Calculated properties

MgSiO3 [R32] / DFT-r2SCAN (remark: without LO-TO splitting) / top optical phonon: 842 cm⁻¹ [expt.: MgSiO3 (R-3): highest zone-centre phonon = 802 cm⁻¹ (powder, 293 K, Raman spectroscopy)]
Ca10CuAg [I4/mmm], +2.4% biaxial strain in the (110) plane, other dimensions held / DFT-r2SCAN (remark: without LO-TO splitting) / top optical phonon: 174 cm⁻¹
CsMgZn₃Sb₃ [Pmm2, #25] / MACE-MPA-0 (machine-learned potential) (remark: without LO-TO splitting) / top optical phonon: 238 cm⁻¹
perovskite LaLuO₃, biaxially strained by -1% in the (001) plane / DFT-r2SCAN (remark: without LO-TO splitting) / top optical phonon: 645 cm⁻¹
PdAlO₂ [R-3m, #166] / DFT-HSE06 (remark: without LO-TO splitting) / top optical phonon: 786 cm⁻¹
CdSn₂As₂ [R-3m, #166] / DFT-HSE06 (remark: without LO-TO splitting) / top optical phonon: 186 cm⁻¹
ordered Mg₀.₇₅Hg₀.₂₅Te [P-43m, #215], external pressure of 4 GPa / DFT-r2SCAN (remark: without LO-TO splitting) / top optical phonon: 299 cm⁻¹
PbRhCl₆ [R-3m, #166] / SevenNet-l3i5 (machine-learned potential) (remark: doubtful: it relaxed to a cell whose proportions differ from the given one's by over 8%; without LO-TO splitting) / top optical phonon: 300 cm⁻¹
In₆P₃AsSb₂ [P3m1, #156], -1% [1-100] uniaxial strain / PET-OMat-S (machine-learned potential) (remark: without LO-TO splitting) / top optical phonon: 296 cm⁻¹
LiYTeSe [R3m, #160] / DFT-r2SCAN (remark: without LO-TO splitting) / top optical phonon: 245 cm⁻¹
Al₂NP [Pmn2₁, #31], biaxially strained by +2% in the (001) plane / DFT-r2SCAN (remark: without LO-TO splitting) / top optical phonon: 613 cm⁻¹
Cd₂Zn₄SeS₅ [P1, #1], +1% [001] uniaxial strain / DFT-r2SCAN (remark: without LO-TO splitting) / top optical phonon: 321 cm⁻¹